{"compound": "AsTeO5", "space_group": "C2/c", "method": "HSE06", "calculated band-gap energy [eV]": 0.00}
{"compound": "Zr6IrN", "space_group": "P-1", "method": "r²SCAN", "calculated band-gap energy [eV]": 0.00}
{"compound": "Ag2PbSnBr6 (silver lead tin bromide)", "space_group": "R-3", "method": "HSE06", "calculated band-gap energy [eV]": 2.69}
{"compound": "K4HfS4 (potassium hafnium sulfide)", "space_group": "P-1", "method": "HSE06", "calculated band-gap energy [eV]": 4.12}
{"compound": "Bi2O2(SO4)", "space_group": "C2/c", "method": "HSE06", "calculated band-gap energy [eV]": 4.03}
{"compound": "lead metavanadate", "space_group": "C2/m", "method": "HSE06", "calculated band-gap energy [eV]": 3.36, "experiment": "PbV2O6 (Pnma): band gap = 2.6 eV"}
{"compound": "C12H16K2N12O16Zn", "space_group": "C2/m", "method": "HSE06", "calculated band-gap energy [eV]": 6.17}
{"compound": "K3Na3PbCl8 (potassium sodium lead chloride)", "space_group": "R-3m", "method": "HSE06", "calculated band-gap energy [eV]": 4.99}
{"compound": "CsSrVBr6 (cesium strontium vanadium bromide)", "space_group": "P312", "method": "HSE06", "calculated band-gap energy [eV]": 2.79}
{"compound": "La4Ag3Ga2", "space_group": "P-3m1", "method": "r²SCAN", "calculated band-gap energy [eV]": 0.00}
{"compound": "Fr2Cr3Se6 (francium chromium selenide)", "space_group": "C2/m", "method": "HSE06", "calculated band-gap energy [eV]": 0.00}
{"compound": "Li2GdDyF8 (lithium gadolinium dysprosium fluoride)", "space_group": "I-4", "method": "HSE06", "remark": "4f levels left out", "calculated band-gap energy [eV]": 10.10}
{"compound": "superhydrous phase B (Mg10Si3O14(OH)4)", "space_group": "Pnnm", "method": "HSE06", "calculated band-gap energy [eV]": 7.12}
{"compound": "C4H5N3", "space_group": "Cmc21", "method": "HSE06", "calculated band-gap energy [eV]": 6.01}
{"compound": "KSr(NH2)3", "space_group": "P21/c", "method": "r²SCAN", "calculated band-gap energy [eV]": 2.68}
{"compound": "NbON", "space_group": "P1", "method": "r²SCAN", "calculated band-gap energy [eV]": 1.89, "experiment": "NbON (P21/c): band gap = 2.1 eV (film)"}
{"compound": "intermetallic Ti6Zn5Al", "space_group": "Cmmm", "method": "r²SCAN", "calculated band-gap energy [eV]": 0.00}
{"compound": "Li4IrO5 (lithium iridium oxide)", "space_group": "P-1", "method": "HSE06", "calculated band-gap energy [eV]": 2.12}
{"compound": "CsBr2Cl4", "space_group": "I-42d", "method": "HSE06", "calculated band-gap energy [eV]": 0.00}
{"compound": "InTe2", "space_group": "Cmcm", "method": "HSE06", "calculated band-gap energy [eV]": 0.00}
{"compound": "CoGa2F9 (cobalt gallium fluoride)", "space_group": "C2/m", "method": "HSE06", "calculated band-gap energy [eV]": 4.13}
{"compound": "Ba2LaSnS5 (barium lanthanum tin sulfide)", "space_group": "Cmc21", "method": "r2SCAN+rVV10", "calculated band-gap energy [eV]": 0.00}
{"compound": "Y4SbAs3", "space_group": "Cmmm", "method": "r2SCAN+rVV10", "calculated band-gap energy [eV]": 0.00}
{"compound": "PdPtSe4", "space_group": "C2/m", "method": "HSE06", "calculated band-gap energy [eV]": 0.00}
{"compound": "intermetallic Ti2TaRh", "space_group": "P4/mmm", "method": "r²SCAN", "calculated band-gap energy [eV]": 0.00}
{"compound": "Ca2MgF6 (calcium magnesium fluoride)", "space_group": "P42/mnm", "method": "HSE06", "calculated band-gap energy [eV]": 9.04}
{"compound": "CH3ON5", "space_group": "Cc", "method": "HSE06", "calculated band-gap energy [eV]": 4.50}
{"compound": "MnOF", "space_group": "Pm", "method": "HSE06", "calculated band-gap energy [eV]": 0.00}
{"compound": "intermetallic CaAu2Zn2", "space_group": "P4/nmm", "method": "r²SCAN", "calculated band-gap energy [eV]": 0.00}
{"compound": "ScMnRuSi2 (scandium manganese ruthenium silicide)", "space_group": "I-4m2", "method": "HSE06", "calculated band-gap energy [eV]": 0.00}
{"compound": "Cs2PdPt2S4 (cesium palladium platinum sulfide)", "space_group": "Fmmm", "method": "HSE06", "calculated band-gap energy [eV]": 2.00}
{"compound": "CsAgUTe3", "space_group": "Cmcm", "method": "HSE06", "calculated band-gap energy [eV]": 1.53}